DFT results

DFT (PBEsol) gives CsCl-type KBr a static k value of 8.6. Measurements on KBr (phase not stated) find a static permittivity of 4.9 (single crystal, 298 K, 1 kHz to 10 GHz).

r²SCAN+D3(BJ) gives monoclinic WMoS$_2$Se$_2$ (Cm, monoclinic) a static k value of 12.2.

DFT (PBEsol) predicts that trigonal GaAl$_2$N$_3$ (P3m1, trigonal) has a static k value of 9.0.

DFT (PBEsol) predicts that hexagonal SnSiC$_2$ (P6$_3$mc, hexagonal) has a static k value of 12.1.

DFT (PBE) predicts that hexagonal LiO (P6$_3$/mmc, hexagonal) has a static k value of 10.1.

DFT (PBEsol) gives GaAl3As4 (Amm2) (+3% uniaxial strain along [100], other dimensions held) (remark: doubtful: the k-mesh, or the interpolation on it, may be too coarse) a static k value of 13.1.

DFT (PBE) gives trigonal GaAl$_2$P$_3$ (P3m1, trigonal) (in the GaAl$_2$As$_3$ lattice) (remark: doubtful) a static k value of 12.8.

DFT (PBE) predicts that tetragonal La$_2$O$_2$Te (I4/mmm, tetragonal) (remark: doubtful) has a static k value of 23.3.

DFT (PBEsol) predicts that wurtzite MgTe (P6$_3$mc, hexagonal) (+1% isotropic strain within the (11$\bar{2}$0) plane) has a static k value of 8.0. In experiments on unstrained MgTe (β, wurtzite, P63mc), the static permittivity is 6.1.

DFT (PBEsol) predicts that triclinic LiGaMo$_2$O$_8$ (P$\bar{1}$, triclinic) (-1.2% isotropic strain within the (010) plane) has a static k value of 10.8.

DFT (PBEsol) gives tetragonal BaTiO$_3$ (P4mm, tetragonal) (-1% isotropic strain within the (001) plane) a static k value of 189.7. Experiment gives unstrained BaTiO3 (P4mm) a static permittivity of 1200 (at 1 MHz).

r2SCAN meta-GGA gives trigonal Mg$_2$ZnO$_3$ (P$\bar{3}$m1, trigonal) (uniaxial strain ε = +1.6% along [0001]) a static k value of 14.2.

r2SCAN meta-GGA gives tetragonal KMgP (P4/nmm, tetragonal) a static k value of 10.2.

DFT (PBE) gives TiNiSi (F-43m) (remark: doubtful) a static k value of 28.1.

DFT (PBEsol) gives orthorhombic Ta$_2$O$_5$ (Pmmn, orthorhombic) a static k value of 101.7. When Ta2O5 (phase not stated) is measured, the static permittivity is 25 (298 K, approximate).

BLYP predicts that cubic Hf$_3$SnO$_8$ (P$\bar{4}$3m, cubic) has a static k value of 37.5. In experiments on Hf3SnO8 (alloy, Pbcn), the static permittivity is 13 (dielectric measurement).

DFT (PBEsol) gives MgZnSe2 (P3m1) (+0.8% biaxial strain in the (0001) plane) a static k value of 8.9.

r2SCAN meta-GGA predicts that cubic AlN (F$\bar{4}$3m, cubic) (-1.6% isotropic strain within the (001) plane) has a static k value of 7.9. Experimentally, AlN (F-43m) has a static permittivity of 8.07 (film, from the ellipsometric dielectric function).

DFT (PBEsol) gives Ba3BPO3 (P63/mmc) (+2% biaxial strain in the (0001) plane, other dimensions held) a static k value of 18.4.

DFT (PBE) predicts that willemite-II Si$_3$N$_4$ (20 GPa) has a static k value of 9.4. In experiments on Si3N4 (amorphous) at ambient pressure, the static permittivity is 7.5 (298 K).

r2SCAN meta-GGA predicts that tetragonal Ba$_2$ScTaO$_6$ (P4/mmm, tetragonal) ((001) in-plane biaxial strain of -3.6%, no out-of-plane cell relaxation) has a static k value of 42.0.

DFT (PBE) gives cubic BAs (F$\bar{4}$3m, cubic) ([001]–[110] shear strain: +3.38%) a static k value of 10.0.

DFT (PBE) gives rhombohedral MgCdS$_2$ (R$\bar{3}$m, rhombohedral) (uniaxial strain ε = -2.4% along [11$\bar{2}$0]) a static k value of 24.1.

DFT (PBEsol) predicts that rhombohedral CsCdCl$_3$ (R3m, rhombohedral) (in the CsGeCl$_3$ lattice) has a static k value of 14.3.

DFT (PBE) predicts that ScInN2 (R-3m) has a static k value of 49.9.

DFT (PBE) predicts that rock-salt CaO (Fm$\bar{3}$m, cubic) (+3% isotropic strain within the (001) plane) has a static k value of 21.6. In experiments on unstrained CaO (NaCl type, Fm-3m), the static permittivity is 12.

DFT (PBE) gives brizziite (NaSbO$_3$) (+1.2% isotropic strain within the (0001) plane) a static k value of 8.4.

DFT (PBEsol) gives orthorhombic MgSiP$_2$ (Pna2$_1$, orthorhombic) a static k value of 11.3.

DFT (PBEsol) predicts that rhombohedral BiAgO$_2$ (R$\bar{3}$m, rhombohedral) has a static k value of 54.6.

DFT (PBE) predicts that sphalerite ZnTe (4 GPa) has a static k value of 10.9. In experiments on ZnTe (zincblende, F-43m) at ambient pressure, the static permittivity is 10.1 (single crystal).

DFT (PBEsol) gives monoclinic CsO$_3$Cl (P2$_1$/m, monoclinic) a static k value of 5.0.

DFT (PBE) predicts that rhombohedral LiAgF$_2$ (R$\bar{3}$m, rhombohedral) (uniaxial strain ε = -3% along [1$\bar{1}$00]) has a static k value of 8.6.